When As1 In3 N1 P1 in P3m1, trigonal ((0001) biaxial strain, ε = +3%) is calculated with PBE, the atomic volume is 24.8 Å³ per atom.
When cubic SrTiO3 (uniaxial [110] strain of -1%) is calculated with PW91, the me* is 0.57 mₑ. Experiment gives SrTiO3 (Pm-3m) an electron mass of 1.8 mₑ (roughly, a density-of-states mass, at light doping, below 9 K, from the electronic specific heat, on Nb-doped single crystals).